First-principles data

crystal	space group	system	theory	remark	result	measured
CdSb	P4/mmm	on the lattice of InSb	DFT (PBEsol)	doubtful	mean carrier speed at the Fermi energy 9.827 10⁵ m/s	-
Hf3SSe7Ti	-	freestanding sheet	DFT (PBE)	-	CBM depth below vacuum 5.4 eV	-
La4LuO12Sc3	P-1	+2% uniaxial strain along [001]	r2SCAN meta-GGA	-	ΔE vs. the undeformed cell 2.834 meV/atom; stress along the uniaxial loading direction (positive for tension) 3.479 GPa	-
CoRuTaTi	P4mm	+3% biaxial strain in the (110) plane, other dimensions held	MACE-MPA-0 (machine-learned potential)	-	ΔE vs. the undeformed cell 33.41 meV/atom; average in-plane stress (tensile positive) 11.41 GPa	-
BrClI4Rb2Sn	I4mm	on the lattice of Cs2SnBrClI4	r2SCAN+D3(BJ)	-	conduction-band effective mass 0.31 m_e	-
zinc blende InSb	-	-0.5% uniaxial strain along [001]	DFT (PBE)	-	D_calc 5.385 g cm⁻³; average distance from each atom to its closest neighbor 2.872 Å; minimum first-shell distance around In 2.872 Å; largest In–ligand distance in the first coordination shell 2.872 Å; average transverse strain 0.181 %	unstrained InSb (F-43m): density 5.775 g/cm³ (298 K)
CrS2	Fd-3m	-3% biaxial strain in the (001) plane	DFT (PBEsol)	-	mean atomic volume 16 Å^3/atom	-
CuO2Sc	P6_3/mmc	on the lattice of CuInO2	DFT (PBEsol)	-	calculated E_g^dir 2.309 eV	unstrained CuO2Sc (3-layer polytype, R-3m): optical gap 3.88 eV (powder, UV-vis absorption spectra)
S2Se2SnZr	C2	-3% uniaxial strain along [010]	DFT (PBE)	-	ΔE vs. the undeformed cell 0.761 meV/atom; stress along the uniaxial loading direction (positive for tension) -0.244 GPa	-
EuGeZn	Immm	-	DFT (PBEsol)	-	calculated band gap E_g 0.0 eV	-
CHf	R3m	-1.2% biaxial strain in the (11-20) plane	DFT (PBEsol)	-	mean atomic volume 15 Å^3/atom	-
MnFePtNi	Pmmm	-	DFT (PBE)	-	D(E_F) 1.165 states/eV per atom; mean carrier speed at the Fermi energy 2.970 10⁵ m/s; spin polarization ratio near the Fermi energy -51.50 %; largest atomic spin magnetic moment 3.370 μB	-
VPO3	R3m	-	DFT (PBEsol)	not the ground state	formation energy -1.8 eV atom⁻¹	-
AsI3	R-3	at 1 GPa	DFT-LDA	-	conduction-band effective mass 0.35 m_e	-
HgPbSSe	R3m	-	LAK	-	directional harmonic mean hole mass ⟨1/m_h*⟩⁻¹ 0.671 m_e	-
MgZnO2	P4/mmm	-	DFT-LDA	-	mean atomic volume 9 Å^3/atom	-